First-principles data

formula  space group  system  theory  result  experiment
Y₇In₃N₂  Cmmm  -  DFT-r2SCAN  formation energy -1.05 eV per atom  -
Ca₄Au₃Sb  Im-3m  -  r²SCAN+rVV10  density 7.46 g/cm³; energy above competing phases 48 meV/atom; cohesive energy 3.78 eV/atom; states at Fermi level 0.31 per eV per atom  -
Na₂MgSiO₄  Pc  -  AMSET without the carriers' screening of phonons (r²SCAN's bands fitted to HSE06's, with spin-orbit coupling)  share of polar phonons in the pure crystal's scattering of electrons at 600 K 91 %; ratio of the best axis's peak power factor with electrons at 600 K by AMSET to the worst axis's at that doping 1.0; peak power factor with electrons at 600 K by AMSET along the best axis 1.4 μW/(cm K²); conductivity with 10¹⁹ electrons per cm³ at 600 K by AMSET 14 S/cm; mobility with 10¹⁹ electrons per cm³ at 600 K by AMSET 8 cm²/(V s)  -
Ca₄Ti₃SnSi₄O₂₀  P-1  temperature: 300  Boltzmann equation in PBEsol  mean lattice thermal conductivity at 300 K by the Boltzmann equation in PBEsol 2.14 W/(m K); lattice thermal conductivity in its worst direction at 300 K by the Boltzmann equation in PBEsol 1.87 W/(m K); ratio of the best direction's lattice thermal conductivity to the worst's at 300 K by the Boltzmann equation in PBEsol 1.23; mean width of the phonons, as a share of their frequency, at 300 K by the Boltzmann equation in PBEsol 4.90 %; share of the lattice thermal conductivity that is tunnelling between modes at 300 K by the Boltzmann equation in PBEsol 40.00 %  -
SrMg₂N₂  P-3m1  -  r²SCANh  formation energy -0.86 eV per atom  -
CaHfN₂  R-3m  -  derived from AMSET without the carriers' screening of phonons (r²SCAN's bands fitted to HSE06's, with spin-orbit coupling), and from the phonons' Boltzmann equation (r²SCAN)  peak figure of merit with electrons at 600 K for the lattice scaled from 300 K 0.096  -
Sr₂Ta₁₅O₃₂  R-3  -  DFT-r2SCAN  density 9.18 g/cm³; energy above competing phases 4 meV/atom; cohesive energy 7.35 eV/atom; states at Fermi level 0.20 per eV per atom  -
MgPt₅P  P4/mmm  -  DFT-r2SCAN  formation energy -0.65 eV per atom  -
Ru₅Si₃  Pbam  -  DFT-r2SCAN  shear modulus 123 GPa; Young's modulus 319 GPa  -
HoScOs  Pnma  (201) slab  DFT-r2SCAN  surface energy 1.33 J/m²  -
LaZn₅  P6/mmm  -  DFT-r2SCAN  volume 17.9 Å³ per atom  volume = 18.36 Å³/atom (296 K, diffraction)
CaLaFeMoO6  P21  -  r²SCAN+U, with HSE06's ε∞  static dielectric constant 29.2  -